Computed values

InGaAlAs3 (No. 156) / PBEsol / volume per atom: 25 Å³/atom
NaBaTeF (No. 129) / HSE06 / theoretical VBM–CBM gap: 3.5 eV
Ba2NF (No. 166), +2.4% biaxial strain in the (0001) plane, other dimensions held / PET-MAD-S 1.6 (machine-learned potential) / strain energy: 9.313 meV/atom / direction-averaged in-plane stress σ_ip (positive for tension): 2.585 GPa
CeNiO3 (No. 167) / MS0 / formation energy per atom: -2.4 eV atom⁻¹
MgGa (No. 187) / PBEsol / elastic constant C13: 41.41 GPa / elastic constant C33: 90.50 GPa / elastic constant C44: 18.30 GPa / ν_VRH: 0.354 / v_L (polycrystal): 4.188 km s⁻¹ / polycrystalline transverse sound velocity: 1.988 km s⁻¹
Zr2Ti2PbSb (No. 107) / HSE12s / theoretical VBM–CBM gap: 0.0 eV
ordered GaP0.5Sb0.5 (No. 8) / HSE06 / theoretical VBM–CBM gap: 1.1 eV
TiRh5 (No. 65), at 15 GPa / PET-MAD-S 1.6 (machine-learned potential) / volume per atom: 13 Å³/atom
trigonal AgC2N3 (No. 152), +3% uniaxial strain along [1-100] / r2SCAN (remark: without LO-TO splitting) / highest Γ-point phonon frequency: 2388 cm⁻¹
Zn3Cd3SeTe5 (P3m1) / r2SCAN+D4+SOC / volume per atom: 30 Å³/atom
Rb2CuBi (No. 63) / r2SCAN / lowest optical phonon frequency at Γ (imaginary shown as negative): 27.41 cm⁻¹
LiGaSSe (No. 24), -3% biaxial strain in the (010) plane, other dimensions held / PBEsol / strain energy: 12.05 meV/atom / direction-averaged in-plane stress σ_ip (positive for tension): -3.223 GPa
Co2AlSi3 (No. 224) / GAM / formation energy per atom: -0.4 eV atom⁻¹
MgScIrNi (No. 216) / PET-OMat-S (machine-learned potential) / B_0: 126 GPa
ordered Zn0.75Cd0.25Te (No. 38) / PBEsol+D3 / volume per atom: 31 Å³/atom
ZrNi6Al (No. 123), +3% biaxial strain in the (110) plane, other dimensions held / EAM (force field) (remark: without LO-TO splitting) / highest Γ-point phonon frequency: 302 cm⁻¹
InAl3P2Sb2 (No. 38) / r2SCAN / orientationally averaged effective hole mass (harmonic average): 0.207 m_e / highest phonon frequency at q = 0 for the cell used in the calculation: 373.1 cm⁻¹
GaVO4 (No. 12) / PET-MAD-S 1.6 (machine-learned potential) / lowest optical phonon frequency at Γ (imaginary shown as negative): 90.69 cm⁻¹ / directionally averaged lattice thermal conductivity κ_L at 300 K: 5.459 W/mK / mean κ_lat of the monoisotopic crystal at T = 300 K: 5.466 W/mK
MoCoPt2 (No. 63) / SevenNet-0 (machine-learned potential) / volume per atom: 14 Å³/atom
NiAgAl (Cmcm), on the lattice of NiCuAl / HSE06 / density of states within about 0.2 eV of the Fermi energy: 0.192 states/eV per atom
Zr4AlSn (No. 97) / PET-OMat-S (machine-learned potential) / elastic constant C44: 79.10 GPa / ν_VRH: 0.254 / v_L (polycrystal): 5.316 km s⁻¹ / polycrystalline transverse sound velocity: 3.054 km s⁻¹ / Debye temperature from elastic constants: 360.3 K
ZnO (No. 160) / r2SCAN (remark: without LO-TO splitting) / highest Γ-point phonon frequency: 558 cm⁻¹; vs measured: ZnO (P63mc): highest zone-centre phonon 551.7 cm⁻¹ (single crystal, 10 K, inelastic neutron scattering)
RbK5P2 (P3m1), -1.5% biaxial strain in the (0001) plane / Hartree-Fock / lowest optical phonon frequency at Γ (imaginary shown as negative): 52.10 cm⁻¹
GeSi7C2 (R3m), at 6 GPa / r2SCAN / unit cell dimension a: 3.500 Å / unit-cell parameter c: 44.09 Å / density: 3.123 g cm⁻³ / average nearest-neighbor distance ⟨d_NN⟩: 2.094 Å / shortest C nearest-neighbour distance: 1.879 Å / distance from carbon to the furthest atom in its first coordination sphere: 2.107 Å